C2Te2F6 (P21/c): calculated and measured properties

Volume. In the lab it is 19.47 Å³/atom (diffraction). Calculations give 18.72 Å³/atom with r2SCAN+D4 and 17.97 Å³/atom with r2SCAN+rVV10.